Simulation summary

Calculations on TaNbRu2 [P4mm] (at 8 GPa) with DFT (r2SCAN) yield a mean atomic volume of 15 Å3/atom.
Calculations on cubic CaTiO3 [Pm-3m] with DFT (PBEsol) yield a mean atomic volume of 11 Å3/atom. As measured, CaTiO3 (Pnma) has a volume of 11.17 Å³/atom (diffraction).
With DFT (PBEsol), we obtain for Zn2SeTe [P3m1] a mean atomic volume of 25 Å3/atom.
With DFT (PBE), we obtain for Cs2Zn3N2Se [P6/mmm] a mean atomic volume of 31 Å3/atom.
With DFT (PBEsol), we obtain for GaAl3N4 [Cm] a mean atomic volume of 11 Å3/atom.
Calculations on TiNbRu4Al2 [R-3m] ((0001) biaxial strain, ε = -0.5%) with DFT (PBE) yield a mean atomic volume of 14 Å3/atom.
Calculations on CaNb2O6 [P42/mnm] ((001) biaxial strain, ε = -1.2%) with DFT (r2SCAN) yield a mean atomic volume of 12 Å3/atom. As measured, unstrained CaNb2O6 (Pbcn) has a volume of 12.41 Å³/atom (diffraction).
With DFT (r2SCAN), we obtain for Pb3Sn2Se2Te3 [I4mm] a mean atomic volume of 32 Å3/atom.
With DFT (PBEsol), we obtain for NaLaZr2O6 [Fm-3m] a mean atomic volume of 14 Å3/atom.
With BLYP, we obtain for KS [P63/mmc] a mean atomic volume of 33 Å3/atom.
Calculations on α-Ti [P63/mmc] (+0.5% biaxial strain in the (0001) plane) with DFT (PBEsol) yield a mean atomic volume of 17 Å3/atom. In experiments on unstrained Ti (P63/mmc), the volume is 17.66 Å³/atom (diffraction).
Calculations on VPbO4 [Cmmm] with DFT (PBEsol) (remark: not the ground state) yield a mean atomic volume of 12 Å3/atom.
With DFT (LDA), we obtain for Al5BN3P3 [Cm] (6 GPa) a mean atomic volume of 13 Å3/atom.
With DFT (PBEsol), we obtain for YNbO4 [P21/c] ((001) biaxial strain, ε = -1.2%) a mean atomic volume of 13 Å3/atom. In experiments on unstrained YNbO4 (C2/c), the volume is 12.36 Å³/atom (diffraction).
Calculations on MgSnSeTe [P4/mmm] (uniaxial strain ∥ [110]: -0.75%) with DFT (LDA) yield a mean atomic volume of 26 Å3/atom.
With DFT (PBEsol), we obtain for cubic CdSe [F-43m] ((111) biaxial strain, ε = -0.75%) a mean atomic volume of 28 Å3/atom. As measured, unstrained CdSe (P63mc) has a volume of 28.05 Å³/atom (diffraction).